Computed values

magnesium tetraphosphide (space group C2/c, No. 15) by r2SCAN meta-GGA -> magnetic moment per atom 0.00 μ_B/atom
Ti5Mo5Ge2B4 (space group Cm) by DFT (PBE) -> mean atomic volume 13.2 Å³/atom
TlAsO₃ (space group R3̄, No. 148) by r2SCAN meta-GGA -> theoretical minimum direct band gap 3.51 eV
V₇O₈ (space group Amm2, No. 38) by r2SCAN+U -> E_form -2.25 eV atom⁻¹
TaOs (space group Pmma, No. 51) by DFT (PBE) -> mean atomic volume 16.3 Å³/atom
palladium(II,IV) fluoride (space group R3̄, No. 148) by HSE06 hybrid DFT -> max. atomic moment 1.45 μB, saturation magnetization 0.22 T, energetic preference for ferromagnetism over the lowest-lying alternative ordering 2 meV per magnetic atom [measured: ordered moment = 1.75 μB (powder, for Pd, neutron diffraction), saturation moment per atom = 0.225 μB (LiSbF6 type, 4.2 K, magnetization vs 1/H)]
hcp zirconium by r2SCAN meta-GGA -> bulk modulus 95 GPa [measured: bulk modulus = 91 GPa (hexagonal)]
TlPdBr₃ (space group Cmcm, No. 63) by r2SCAN+rVV10 -> mean atomic volume 26.7 Å³/atom